At the HSE06 hybrid DFT level, SiTe2O8 (P-1) shows a calculated electronic band gap Eg with SOC included of 3.64 eV and an energy above the lowest-energy combination of other phases of 16 meV/atom.
According to HSE06 (with r²SCAN's spin-orbit coupling added), LaBiTc2O10 (P1, No. 1) (gap: HSE06, wavelength: 589, thickness: 500) has a calculated electronic band gap Eg with SOC included of 3.23 eV and a calculated direct–fundamental bandgap difference ΔEg with spin-orbit coupling (SOC) of 0.01 eV.
According to r²SCAN, Reuss's bound at 300 K, Pt2HfO6 (P42/mnm) has a r2SCAN Reuss-averaged bulk modulus at room temperature of 238.2 GPa.
At the HSE06 hybrid DFT level, LuHfVB6 (Pbam, No. 55) shows a net spin moment of 0.00 Bohr magnetons per atom.
At the r2SCAN meta-GGA level, the (100) PbLa2Se4 surface (I-42d, No. 122) shows an IP of 5.05 eV.
According to Boltzmann equation in r²SCAN, with Ge's mass set to 118.7, SnGeO4 (Cmmm, No. 65) (temperature: 300, grain: 20, mass of: Ge, mass: 118.7) has a wave-like tunneling fraction of the lattice thermal conductivity at room temperature from the Boltzmann transport equation in r2SCAN with the mass of one element altered of 0.76 %, a 4-phonon to total scattering rate ratio τ_4ph⁻¹/τ_tot⁻¹ for heat-carrying modes with one element's mass rescaled (phonon BTE, r2SCAN, 300 K) of 3.4 %, a phonon mean free path at 50% cumulative lattice thermal conductivity at room temperature (BTE, r2SCAN, one element's mass changed) of 65.4 nm, an a-axis lattice thermal conductivity κ_lat at room temperature with mass substitution on one element (r2SCAN, phonon BTE) of 31.27 W m-1 K-1, a κL along b at room temperature (r2SCAN, phonon BTE, modified mass for one element) of 26.85 W m-1 K-1 and a c-axis lattice thermal conductivity at room temperature from the Boltzmann transport equation in r2SCAN with the atomic mass of one element altered of 35.72 W m-1 K-1.
At the r2SCAN meta-GGA level, InAl3Bi4 (I-42m, No. 121) shows a formation energy per atom of -0.02 eV atom⁻¹.
At the r2SCAN meta-GGA level, MgBe2P2 (P-3m1, No. 164) shows a net spin moment of 0.00 Bohr magnetons per atom.
According to HSE06 hybrid DFT, Cs3VTe4 (Cmc21, No. 36) has a calculated energy band gap of 1.73 eV.
At the r2SCAN meta-GGA level, PbSb2O6-type CaSb2O6 (P-31m) shows a B0 of 110 GPa.
According to Boltzmann equation in PET-MAD, on a structure that the potential relaxed and DFT didn't, RbAl3SnP4 (P3m1) (temperature: 300) has a proportion of lattice thermal conductivity due to interband phonon tunnelling at room temperature (Boltzmann transport, machine-learned interatomic potential) of 0.98 %, a MLIP-BTE ratio of four-phonon to total scattering for heat-conducting modes at room temperature of 9.4 %, a MFP below which phonons contribute 50% of κ_lat at room temperature (ML potential, BTE) of 24.0 nm, a lattice thermal conductivity along the a axis at room temperature from the Boltzmann transport equation with a machine learning interatomic potential of 11.87 W m-1 K-1, a κ_lat along the b axis at room temperature from the phonon Boltzmann equation with a machine-learned potential of 11.87 W m-1 K-1 and a MLIP-based BTE lattice thermal conductivity along c at room temperature of 2.52 W m-1 K-1.
At the Boltzmann equation in PET-MAD, on a structure that the potential relaxed and DFT didn't level, Cu4GeO4 (I41/a, No. 88) (temperature: 300) shows a Tr(κL)/3 at room temperature (BTE, ML interatomic potential) of 2.79 W m-1 K-1, a κph at room temperature along the most thermally conductive direction, from the BTE using a machine learning potential (MLP) of 3.47 W m-1 K-1, a lowest principal lattice thermal conductivity (LTC) at room temperature from a phonon BTE calculation with a machine learning potential (MLP) of 1.43 W m-1 K-1, a ratio of κL along the most conductive direction to that along the least conductive at room temperature (Boltzmann transport, ML interatomic potential) of 2.43, an average lattice thermal conductivity without isotope scattering at room temperature from the Boltzmann transport equation with a machine-learned interatomic potential of 2.81 W m-1 K-1 and a mean relative phonon linewidth at room temperature (BTE, machine-learning potential) of 2.74 %.
According to derived from perturbation theory for the dielectric response (r²SCAN), Pb3Bi2Te6 (Fddd, No. 70) has a largest principal refractive index of 5.92 and an average Born effective charge of Bi of 9.85 e.
According to DFT (PBEsol), Cs2LiCu5Se6 (P42/nnm, No. 134) has a D_calc of 5.62 g/cm^3, an energy above the lowest-energy combination of other phases of 20 meV/atom and a density of states at the Fermi energy of 0.66 per eV per atom.
According to r²SCANh, MgInGaSnN4 (Pc, No. 7) has a net spin moment of 0.00 Bohr magnetons per atom.
At the r2SCAN meta-GGA level, YTc5Si (Amm2) shows a mean atomic volume of 16.8 Å³/atom.
According to r²SCAN+rVV10, Tl3AsS3 (R3m, No. 160) has a formation energy per atom of -0.39 eV atom⁻¹.
According to r2SCAN meta-GGA, AlNbO4 (I41md, No. 109) (temperature: 300) has a lattice thermal conductivity along the most conductive direction at room temperature (BTE, r2SCAN) of 6.93 W m-1 K-1, a mean κ_lat at room temperature with no phonon–isotope scattering (r2SCAN phonon BTE) of 6.38 W m-1 K-1, a relative weight of four-phonon processes in the scattering of heat-conducting phonons at room temperature (r2SCAN Boltzmann transport) of 12.7 %, a κ-weighted median phonon MFP (r2SCAN, BTE, 300 K) of 10.8 nm, an a-axis lattice thermal conductivity at room temperature (r2SCAN, phonon BTE) of 6.93 W m-1 K-1 and a lattice thermal cond. κ_latt ∥ b (T = 300 K, r2SCAN, Boltzmann eq.) of 6.93 W m-1 K-1. In experiments on AlNbO4 (C2/m), the thermal conductivity is 2 W/(m K) (polycrystal, 90.6% dense, 298 K, laser flash with DSC heat capacity).
According to r²SCAN with independent particles and r²SCANh's gap, at long wavelengths, BiScS3 (Pnma, No. 62) (gap: own, wavelength: 589, thickness: 500) has an independent-particle refractive index in the long-wavelength limit of 3.00 and a zero-frequency birefringence at the independent-particle level of 0.037.
At the AMSET without the carriers' screening of phonons (r²SCAN's bands fitted to HSE06's, with spin-orbit coupling) level, Ba2Cu2O5 (Pna21) shows a ratio of POP to total scattering rate for holes in the pristine crystal at room temperature of 99 %, a thermoelectric power factor (PF) anisotropy ratio, best/worst axis, with hole doping optimized for the best axis (AMSET, T = 300 K) of 11.1, a maximum p-type power factor along the best axis at room temperature from AMSET of 3.0 μW/(cm K²), a σ (p = 10¹⁹ cm⁻³, 300 K, AMSET) of 2 S/cm and a hole mobility at p = 10¹⁹ cm⁻³ and 300 K (AMSET) of 1 cm² V⁻¹ s⁻¹.
According to r²SCAN+rVV10, SbS2 (C2/m) has a D_calc of 4.30 g/cm^3, an energy above the lowest-energy combination of other phases of 7 meV/atom and a cohesive energy of 3.24 eV atom⁻¹.
According to HSE06 with spin-orbit coupling where it matters, Tl6Ge2O7 (P-3, No. 147) has a me* of 0.41 m₀.
At the HSE06 hybrid DFT level, orthorhombic CdP2 shows a calculated energy band gap of 2.11 eV. Experimentally, CdP2 (P43212) has a band gap of 2.02 eV (single crystal, 293 K).
According to HSE06 hybrid DFT, HgAl2SiAs4 (Pmn21, No. 31) has a mean atomic volume of 23.4 Å³/atom.
At the r2SCAN meta-GGA level, AgBiP2Se6 (R3, No. 146) shows a net spin moment of 0.00 Bohr magnetons per atom.
At the r2SCAN meta-GGA level, KPtBi (P21/m) shows a net spin moment of 0.00 Bohr magnetons per atom.
At the TASK level, SiP (P-6c2) shows a calculated TASK lowest direct band gap minus fundamental band gap of 0.17 eV.
At the r2SCAN meta-GGA level, PdAu4Be5 (P4/mmm, No. 123) shows a D_calc of 12.51 g/cm^3, an energy above the lowest-energy combination of other phases of 34 meV/atom, a cohesive energy of 3.87 eV atom⁻¹ and a density of states at the Fermi energy of 0.26 per eV per atom.
At the the Boltzmann equation for a metal (on r²SCAN's electron-phonon coupling, with PBEsol's spin-orbit correction) level, Hf2NbHgB4 (P-6m2, No. 187) (spin-orbit: if heavy) shows a phonon-limited electrical resistivity at room temperature of 12.86 μΩ cm, a lowest principal value of ρe-ph at room temperature from r2SCAN with any correction for spin-orbit interaction of 9.56 μΩ cm, a r2SCAN electrical resistivity anisotropy ratio (max/min, including any SOC correction) of 4.37, a conduction-electron mean free path at room temperature calculated with r2SCAN plus any correction for spin-orbit interaction of 13.9 nm, an electron transport relaxation time τtr at room temperature (Drude model, r2SCAN, incl. any SOC correction) of 20.5 fs and a r2SCAN resistivity of a square wire of width 8 nm at room temperature, including any spin-orbit correction of 19.4 μΩ cm.
At the r2SCAN meta-GGA level, the (111) SmNiB4 surface (Pbam, No. 55) (spin-paired calculation) shows a work function of 3.13 eV.
According to r²SCAN+rVV10, Ta3H2 (Cccm) has a shear modulus of 68 GPa and a Young modulus of 186 GPa.
According to DD-r²SCANH with spin-orbit coupling, Li2PbTeO6 (R3, No. 146) has a calculated energy band gap of 3.23 eV.